Simulation summary

Compound & Symmetry & Case & Theory & Atomic volume [Å3/atom] & experimental value \\
\hline
AgIn$_{2}$NiPd & P3m1 & - & MACE-MPA-0 (machine-learned potential) & 18.8 & - \\
AsMnRu$_{2}$ & Fm$\bar{3}$m & - & SevenNet-0 (machine-learned potential) & 13.7 & - \\
cinnabar-type cadmium telluride & - & (10$\bar{1}$0) biaxial strain, ε = -1.2% & DFT (PBEsol) & 30.0 & unstrained CdTe (F-43m): volume = 34.01 Å³/atom (diffraction) \\
BaPRu & P4/nmm & - & DFT (PBEsol) & 26.2 & - \\